DFT results

| formula | space group | case | method | remark | result | expt. |
|---|---|---|---|---|---|---|
| Sc2NiGa3 | P3m1 | - | r2SCAN | - | ΔE_f -0.67 eV per atom | - |
| Cs4Bi3SbN4 | Cm, monoclinic | - | PBEsol | doubtful: the cell isn't fully relaxed | ΔE_f -0.26 eV per atom | - |
| LaCo2Ge2 | I4/mmm, tetragonal | - | HSEsol | - | calculated bandgap energy 0.00 eV | - |
| NaLi2VO4 | I-42m, tetragonal | - | PBEsol | - | static k value 7.8 | - |
| CaNi4SiP2 | P4/mmm | - | MS-B86bl | - | V/N 13.5 Å3/atom | - |
| NbCo | Pmma | - | r2SCAN | - | volumetric mass density 9.060 g/cc; average nearest-neighbor distance 2.587 Å; unit cell dimension a 4.349 Å; lattice parameter b 2.729 Å; lattice parameter c 4.690 Å; average nearest-neighbor distance at the 12-coordinate Nb site 2.725 Å | - |
| indium tantalate | C2/m, monoclinic | - | DD-PBE0 | - | calculated min. direct gap 6.524 eV | - |
| brownmillerite Sr2In2O5 | Ima2 | +1.6% uniaxial strain along [100] | SG4 | - | V/N 15.6 Å3/atom | unstrained Sr2In2O5 (Ima2): volume 15.46 Å³/atom (diffraction) |
| alpha-tungstic oxide | P4/ncc, tetragonal | [110] axis strained uniaxially by -1.5% | HSE06 | - | calculated bandgap energy 2.40 eV | unstrained WO3 (P21/c): band gap 2.68 eV (bulk) |
| Zn2Sb | P6_3/mmc, hexagonal | - | PBEsol | without LO-TO splitting | highest Γ-point phonon frequency 167 1/cm | - |
| Co3NiAl4 | Im-3m, cubic | - | HSE06 | doubtful | min. optical phonon freq. at Γ (imag. as negative) 171.7 1/cm | - |
| Hg3In3As2PSe3 | Cm | - | optPBE-vdW | - | V/N 30.0 Å3/atom | - |
| C40 VSi2 | P6222 | - | rVV10 | - | density of states within about 0.2 eV of the Fermi energy 0.593 states/eV per atom | - |
| Tl2MnCl5Br | I4mm, tetragonal | - | SCAN+rVV10 | - | directionally averaged hole effective mass (harmonic mean) 1.350 m_e; maximum spin magnetic moment on a single atom 2.948 μB | - |
| WC-type zirconium monosulfide | - | (10-10) in-plane biaxial strain of +1% | HISS | without LO-TO splitting | highest Γ-point phonon frequency 336 1/cm | - |
| ordered HfTe0.25Se0.75 | C2, monoclinic | - | PET-OMat-S (machine-learned potential) | - | aggregate shear-wave velocity V_S 2.516 km s⁻¹; θ_D from elastic constants 304.1 K | - |
| Pb2AlTaO6 | R-3, rhombohedral | - | HSE06 | - | bulk modulus K 191 GPa | - |
| CsRb2Ir3S6 | Cm, monoclinic | - | PET-MAD-S 1.6 (machine-learned potential) | - | G_VRH 37.51 GPa; polycrystalline Young's modulus (Hill) 95.61 GPa; Γ-point frequency of the computational cell's topmost phonon branch 338.7 1/cm; ΔE_mix vs. R3m CsIrS2 and R3m RbIrS2 4.228 meV/atom; ν_VRH 0.274; longitudinal acoustic velocity (polycrystalline average) 4.200 km s⁻¹ | - |
| NiAgCu2 | I-4m2, tetragonal | - | WC | - | ΔE_f 0.13 eV per atom | - |
| Ba3In4O9 | R-3, rhombohedral | - | r2SCAN+rVV10 | - | V/N 15.3 Å3/atom | - |
| CsInS2 | I-4m2, tetragonal | - | WC | doubtful: it includes the strain energy of another functional's geometry | ΔE_f -0.94 eV per atom | - |
| LiTaRuSi | F-43m, cubic | - | PBEsol+DMFT | - | largest screened d-shell local moment in the paramagnetic phase 0.000 μB; largest equal-time local magnetic moment of any d shell 1.456 μB | - |
| Pd2Ga3 | P-3m1, trigonal | - | MACE-MPA-0 (machine-learned potential) | - | elastic stiffness c44 27.69 GPa; ν_VRH 0.354; longitudinal acoustic velocity (polycrystalline average) 4.177 km s⁻¹; aggregate shear-wave velocity V_S 1.984 km s⁻¹; θ_D from elastic constants 259.8 K | - |
| LiVN2 | I-42d, tetragonal | - | r2SCAN | - | static k value 20.0 | - |
| ordered Cd0.2Zn0.8Se0.4Te0.6 | R3m, rhombohedral | [1-100] axis strained uniaxially by -2% | PBEsol | - | min. optical phonon freq. at Γ (imag. as negative) 24.44 1/cm | - |
| ordered AgIn0.5Ga0.5Se0.5Te1.5 | P1, triclinic | - | HSE06 | - | calculated bandgap energy 1.09 eV | - |
| CoAg2Cu | P4/mmm, tetragonal | - | PBEsol+SOC | - | density of states within about 0.2 eV of the Fermi energy 0.918 states/eV per atom; maximum spin magnetic moment on a single atom 1.799 μB; highest atom-resolved orbital moment m_L in absolute value 0.147 μB | - |
| ScIrCoAl | F-43m, cubic | - | RPA@PBEsol | doubtful: it includes the strain energy of another functional's geometry | ΔE_f -0.77 eV per atom | - |
| RbLi2BiBr3Cl3 | P1, triclinic | (100) in-plane biaxial strain of -0.5% | r2SCAN | - | static k value 9.6 | - |
| tetragonal yttrium dicarbide | I4/mmm, tetragonal | (001) in-plane biaxial strain of +2% | PBEsol | - | V/N 14.0 Å3/atom | unstrained YC2 (I4/mmm): volume 13.95 Å³/atom (diffraction) |
| Zr3S2 | I4/mmm, tetragonal | - | HSE06+D3(BJ) | - | calculated bandgap energy 0.00 eV | - |
| Fe3CoNi | Cmcm, orthorhombic | - | r2SCAN | - | density of states within about 0.4 eV of the Fermi energy 0.725 states/eV per atom; spin polarisation near the Fermi level -64.39 %; G_VRH 82.35 GPa; polycrystalline Young's modulus (Hill) 216.1 GPa; Γ-point frequency of the computational cell's topmost phonon branch 316.2 1/cm; maximum spin magnetic moment on a single atom 2.931 μB | - |